Simulation summary

We ran r2SCAN on orthorhombic beryllium silicon nitride in Pna2₁ ([010] axis strained uniaxially by -0.8%) and found that its cell volume per atom is 8.3 Å3/atom. In experiments on unstrained BeSiN2 (Pna21), the volume is 8.36 Å³/atom (diffraction).

When Cu₃TaS₃Te in R3m is calculated with r2SCAN, the cell volume per atom is 22.1 Å3/atom.

We ran BEEF-vdW on HfTiS4 in C2/m and found that its cell volume per atom is 22.6 Å3/atom.

When SrCd₄Mg in P4/mmm is calculated with MACE-MPA-0 (machine-learned potential), the cell volume per atom is 26.0 Å3/atom.

When Ba₃SiS₄O in R3m (under 1 GPa) is calculated with PBEsol, the cell volume per atom is 26.7 Å3/atom.

We ran MS1 on CaRh₃Ge₂ in P6/mmm and found that its cell volume per atom is 17.0 Å3/atom.

When Cr3B4 in Immm is calculated with PET-MAD-S 1.6 (machine-learned potential), the cell volume per atom is 7.8 Å3/atom. In experiments on Cr3B4 (Immm), the volume is 8.20 Å³/atom (diffraction).

When Sc5AgS8 in F-43m (+1% biaxial strain in the (111) plane) is calculated with HSE06, the cell volume per atom is 22.3 Å3/atom.

When AuCuFe₂O₄ in P6̄m2 (biaxial ε∥ = -1.2%, (0001) plane) is calculated with SCAN+rVV10, the cell volume per atom is 11.4 Å3/atom.

When ZrTiCu in Cmmm is calculated with PET-OMat-S (machine-learned potential), the cell volume per atom is 17.5 Å3/atom.

We ran HSE12 on TiAlMo₅ in Fmm2 and found that its cell volume per atom is 15.4 Å3/atom.

When AlGa3Sb2As2 in R3m is calculated with PBEsol, the cell volume per atom is 25.7 Å3/atom.

We ran SCAN on MgBi2O6 in C2/m and found that its cell volume per atom is 13.7 Å3/atom.

When TiPd₃Au₂ in Cmmm is calculated with BEEF-vdW, the cell volume per atom is 16.5 Å3/atom.

We ran MACE-MPA-0 (machine-learned potential) on NiIn₄Ag in P4/mmm (biaxial ε∥ = +0.5%, (001) plane) and found that its cell volume per atom is 21.4 Å3/atom.

When Cd4SnSe5 in I4/mmm is calculated with PBEsol, the cell volume per atom is 23.1 Å3/atom.

When RhNiAgIn3 in Amm2 (+1% biaxial strain in the (001) plane) is calculated with SevenNet-0 (machine-learned potential), the cell volume per atom is 17.7 Å3/atom.

When cubic perovskite TlNiF₃ is calculated with MACE-MPA-0 (machine-learned potential) (remark: not the ground state), the cell volume per atom is 14.2 Å3/atom.

We ran PBEsol on VZn₇ in Fm3̄m and found that its cell volume per atom is 13.8 Å3/atom.

When yttrium sesquicarbide in I4̄3d ([001] axis strained uniaxially by +2.4%) is calculated with PET-OMat-S (machine-learned potential), the cell volume per atom is 14.2 Å3/atom.

When Ca2GeS4 in P21/m (-1.2% uniaxial strain along [001]) is calculated with PBEsol, the cell volume per atom is 22.1 Å3/atom.

When TaTiCo₃Cu in R3m is calculated with SOGGA11, the cell volume per atom is 13.3 Å3/atom.

We ran PBEsol on titania-II and found that its cell volume per atom is 10.2 Å3/atom. In experiments on TiO2 (P42/mnm), the volume is 10.41 Å³/atom (diffraction).

When Zr₂TiBi in Cmcm is calculated with SOGGA11 (remark: doubtful: it relaxed to a cell whose proportions differ from the given one's by over 8%), the cell volume per atom is 23.1 Å3/atom.

We ran r2SCAN on WCrPd6 in Pmm2 and found that its cell volume per atom is 14.8 Å3/atom.

We ran SevenNet-0+D3(BJ) (machine-learned potential) on tin(IV) sulfide in R3̄m ([11̄00] axis strained uniaxially by +2.4%) and found that its cell volume per atom is 22.9 Å3/atom.

When Au3In in I4/mmm is calculated with MACE-MPA-0 (machine-learned potential), the cell volume per atom is 19.0 Å3/atom. When Au3In (Pmmn) is measured, the volume is 17.98 Å³/atom (diffraction).

When NaCrHfTe₄ in Cm (FM state) is calculated with r2SCAN, the cell volume per atom is 31.4 Å3/atom.

When AuGaSTe in P3m1 is calculated with r2SCAN+D3(BJ), the cell volume per atom is 25.5 Å3/atom.

When Mg₅ZnS₂Te₄ in P3m1 is calculated with HSE06, the cell volume per atom is 29.0 Å3/atom.

We ran HSE06+D3(BJ) on C₁₄H₆Br₂O₂ in P1̄ (under 4 GPa) and found that its cell volume per atom is 9.8 Å3/atom. Measurements on C14H6Br2O2 (P-1) at ambient pressure find a volume of 11.91 Å³/atom (100 K, diffraction).

We ran GFN1-xTB (tight binding) on WSSe in P3m1 (remark: doubtful: it relaxed to a cell whose proportions differ from the given one's by over 8%) and found that its cell volume per atom is 17.8 Å3/atom.